compound, symmetry, case, measured, method, mean atomic volume [Å^3/atom]
Ge2BSb, "I-42d, no. 122", -, -, r2SCAN, 20.1
CaCo2P2 (calcium cobalt phosphide), "I4/mmm, no. 139", spin-unpolarized, -, r2SCAN+rVV10, 13.6
rocksalt scandium arsenide, -, -, volume = 20.39 Å³/atom (diffraction), PBEsol, 19.8
ScInO (scandium indium oxide), "R-3m, no. 166", -, -, vdW-DF3-opt2, 17.5
ZrTe4 (zirconium telluride), "I4_1/a, no. 88", -, -, r2SCAN, 32.6
antifluorite N2H8TeBr6, -, -, -, HSE06+D3, 17.4
tristrontium magnesium disilicate, "C2/c, no. 15", -, Sr3MgSi2O8 (P21/c): volume = 12.78 Å³/atom (diffraction), r2SCAN+rVV10, 12.6
ScZrN (scandium zirconium nitride), "P-6m2, no. 187", -, -, r2SCAN, 15.9
PdAl31O48, R3, -, -, r2SCAN, 8.6
Ru5In2Ga9, I4/mmm, -, -, r2SCAN, 15.8
Nb-W compound NbW5, "Cmmm, no. 65", -, -, r2SCAN, 16.2
In24IrSi23O72, C2, -, -, r2SCAN, 13.5